orthorhombic NaO₃Ta in Pnma, -2% [001] uniaxial strain / PBE / longest distance from Ta to its first shell of neighbours: 2.001 Å / mean transverse strain: 0.347 %
monoclinic AlCl₃ in C2/m, ε_biax = -2% in the (001) plane / revPBE+D3(BJ) / volume: 20.7 Å³/atom; vs expt.: unstrained AlCl3 (C2/m): volume = 22.09 Å³/atom (diffraction)
orthorhombic HfSi in Cmmm, lattice parameters set to TiSi values / revPBE / density of states within about 0.2 eV of the Fermi level: 0.322 states/eV per atom / mean Fermi velocity: 6.797 10⁵ m/s
orthorhombic Hf₂O₈TiZr in Cmmm, ε_biax = -2.4% in the (010) plane / PBEsol / longest distance from Zr to its first shell of neighbours: 2.078 Å / strain normal to the (010) plane: 1.041 %
trigonal CV₂ in P3̄m1 / PBEsol / lattice constant a: 2.860 Å / lattice constant c: 4.479 Å / density: 5.963 g/cm³ / mean distance to the nearest neighbour: 2.004 Å / shortest distance from C to its first shell of neighbours: 2.004 Å / longest distance from C to its first shell of neighbours: 2.004 Å; vs expt.: a = 2.906, c = 4.597 Å (Mo2C type, pseudohexagonal), density = 5.75 g/cm³ (Mo2C type, x-ray)
orthorhombic NbSi₄V₂Zr in Pmm2, P = 12 GPa / revPBE / density of states within about 0.2 eV of the Fermi level: 0.668 states/eV per atom
orthorhombic GaIn₃P₃Sb in Pmm2, [001]–[100] shear strain: +3.38% / PBEsol / mean distance to the nearest neighbour: 2.498 Å / shortest distance from Sb to its first shell of neighbours: 2.735 Å / longest distance from Sb to its first shell of neighbours: 2.761 Å
rhombohedral Cl₆PbSn in R3 / PBE+D3(BJ) / density: 3.803 g/cm³ / mean distance to the nearest neighbour: 2.524 Å / lattice constant a: 6.929 Å / lattice constant c: 16.97 Å / mean distance from the Cl site to its 2 nearest neighbours: 2.695 Å